Simulation summary

Q: What does PET-OMAD-S (machine-learned potential) give for ordered Ga$_{0.75}$Al$_{0.25}$As$_{0.75}$Sb$_{0.25}$ (No. 25)?
A: The polycrystalline shear modulus in the Voigt-Reuss-Hill approximation is 34.05 GPa and the Hill-averaged Young's modulus is 85.50 GPa.

Task: estimate the MACE-MPA-0 (machine-learned potential) result for an isolated sheet of MoSSe (+1.5% in-plane uniaxial strain perpendicular to the shortest lattice vector).
Answer: E(ε) − E(0) 2.694 meV per atom and 2D uniaxial stress σ (positive in tension) 1.835 N/m

Task: estimate the DFT-r2SCAN result for Ta$_2$NbV$_3$N$_6$ (No. 174) (+2% isotropic strain within the (0001) plane).
Answer: atomic volume 10.8 Å³/atom

Q: What does HSEsol give for YScO$_3$ (yttrium orthoscandate) (No. 155)?
A: The calculated E$_g$ is 6.07 eV.
Experimentally, YScO3 (amorphous) has a band gap of 6.0 eV (film).

Q: What does DFT-PBEsol give for rock-salt titanium(IV) carbide (No. 225)?
A: The density of states within about 0.2 eV of the Fermi energy is 0.151 states/eV per atom, the average electron speed at the Fermi level is 5.561 10⁵ m/s, the polycrystalline shear modulus in the Voigt-Reuss-Hill approximation is 190.6 GPa, the Hill-averaged Young's modulus is 461.9 GPa, the elastic stiffness coefficient c$_{11}$ is 557.2 GPa and the elastic stiffness coefficient c$_{12}$ is 121.6 GPa.
As measured, TiC (Fm-3m) has a shear modulus of 178 GPa (ceramic, 96% dense, pulse-echo ultrasonic), a Young's modulus of 450 GPa (fibre), a C11 of 500 GPa and a C12 of 113 GPa (NaCl structure).

Task: estimate the PBE+D3(BJ) result for kochkarite (PbBi$_4$Te$_7$) (No. 164).
Answer: atomic volume 33.4 Å³/atom

Q: What does MACE-MPA-0 (machine-learned potential) give for InAgO (Cmme)?
A: The atomic volume is 20.3 Å³/atom.

Task: estimate the RPBE+U result for TiSi$_2$O$_6$ (No. 21) (-0.75% isotropic strain within the (100) plane).
Answer: calculated E$_g$ 4.65 eV

Task: estimate the PBE+D3(BJ) result for BiSb$_3$Se$_3$Te$_3$ (No. 160) (+1.6% isotropic strain within the (001) plane).
Answer: cell parameter a 4.248 angstrom, lattice parameter c 56.86 angstrom, crystal density 6.698 g cm⁻³, ⟨d$_{NN}$⟩ 2.965 angstrom, minimum first-shell coordination distance d$_{min}$ of Sb 2.858 angstrom and longest Sb–X distance (X = first-shell neighbor) 3.182 angstrom

Task: estimate the EAM (force field) result for Pt$_7$Au (No. 225).
Answer: polycrystalline shear modulus in the Voigt-Reuss-Hill approximation 52.42 GPa, Hill-averaged Young's modulus 147.6 GPa, elastic stiffness coefficient c$_{11}$ 316.9 GPa, elastic stiffness coefficient c$_{12}$ 242.0 GPa, elastic stiffness coefficient c$_{44}$ 65.69 GPa and polycrystalline Poisson's ratio ν (Hill average) 0.408

Q: What does DFT-PBE give for C14 NbCo$_2$ (remark: doubtful)?
A: The total magnetic moment per atom is 0.46 μ_B/atom.

Task: estimate the optB88-vdW result for ZrCl4 (P2/c) (-2% uniaxial strain along [100]) (remark: doubtful).
Answer: electron band mass 2.46 m0

Task: estimate the DFT (LDA) result for NaLiTa2O6 (R3) (remark: doubtful: it includes the strain energy of another functional's geometry).
Answer: heat of formation -3.08 eV/atom

Q: What does EAM (force field) give for AuAg$_3$ (No. 194)?
A: The energy relative to the R$\bar{3}$m phase is 18.46 meV per atom.

Q: What does CHGNet 0.3.0 (machine-learned potential) give for dhcp lanthanum metal (No. 194)?
A: The lowest zone-center optical phonon frequency (negative if imaginary) is 12.17 cm⁻¹.

Task: estimate the DFT (LDA) result for hexagonal zinc monoselenide.
Answer: crystal density 5.587 g cm⁻³, ⟨d$_{NN}$⟩ 2.405 angstrom, cell parameter a 3.920 angstrom, lattice parameter c 6.447 angstrom and closest interatomic contact involving zinc 2.405 angstrom
In experiments on it, the density is 5.26 g/cm³ (wurtzite, 300 K) and a = 4.003, c = 6.54 Å (wurtzite).